Calculations on tetragonal yttrium oxide chloride (+1.5% (110) biaxial strain) with DFT (PBE) yield a volume of 17.6 Å^3/atom. In experiments on unstrained YOCl (P4/nmm), the volume is 16.75 Å³/atom (diffraction).
With PET-OMAD-S (machine-learned potential), we obtain for orthorhombic calcium dichloride (space group Pnnm, no. 58) (-1.2% (010) biaxial strain) a volume of 27.4 Å^3/atom. Experiment gives unstrained CaCl2 (Pnnm) a volume of 28.09 Å³/atom (diffraction).
With DFT (PBEsol), we obtain for Zr4In2BO (space group P-3m1) (at 2 GPa) a volume of 17.9 Å^3/atom.
With PET-OMat-S (machine-learned potential), we obtain for CsCl-type MgAg (under 12 GPa pressure) a volume of 16.1 Å^3/atom. In experiments on MgAg (Pm-3m) at ambient pressure, the volume is 18.00 Å³/atom (diffraction).
With r2SCAN meta-GGA, we obtain for AlN (aluminium nitride) (space group F-43m, no. 216) a volume of 10.4 Å^3/atom. In the lab, AlN (P63mc) shows a volume of 10.43 Å³/atom (diffraction).
With vdW-DF-C09, we obtain for Na<sub>2</sub>SbNbO<sub>6</sub> (space group R-3, no. 148) a volume of 11.9 Å^3/atom.
Calculations on MgSiAs<sub>2</sub>O<sub>8</sub> (space group Amm2, no. 38) (uniaxial strain ε = +2% along [010]) with DFT (PBEsol) yield a volume of 11.5 Å^3/atom.
Calculations on Be<sub>2</sub>Sc (space group Fd-3m, no. 227) (under 9 GPa pressure) with DFT (PBE) yield a volume of 11.8 Å^3/atom.
With DFT (PBEsol), we obtain for Cd<sub>4</sub>HgTe<sub>5</sub> (space group Imm2, no. 44) a volume of 34.2 Å^3/atom.
With rigid-ion Morse (force field), we obtain for GeSi3O8 (space group P-4m2) (at 3 GPa) a volume of 17.5 Å^3/atom.
Calculations on In<sub>4</sub>S<sub>3</sub>Se<sub>3</sub> (space group P2/m, no. 10) with PBE+D3(BJ) yield a volume of 23.9 Å^3/atom.
With GFN1-xTB (tight binding), we obtain for GaAlP<sub>2</sub> (space group R3m, no. 160) (-1.2% (0001) biaxial strain) a volume of 21.5 Å^3/atom.